cinnabar-type HgSe, at 1 GPa | PET-MAD-S 1.6+D3(BJ) (machine-learned potential) | average volume per atom: 26 A^3/atom; vs experiment: HgSe (F-43m) at ambient pressure: volume = 28.07 Å³/atom (diffraction)
La2TaPt4Si3 [P-4m2, #115], keeping the Ca2TaPt4Si3 lattice | DFT (PBEsol) | density of states within about 0.2 eV of the Fermi energy: 0.673 states/eV per atom | G_VRH: 44.46 GPa | Young's modulus (Voigt–Reuss–Hill average): 123.8 GPa | elastic tensor component C11: 254.3 GPa | elastic tensor component C12: 127.5 GPa | elastic tensor component C13: 180.4 GPa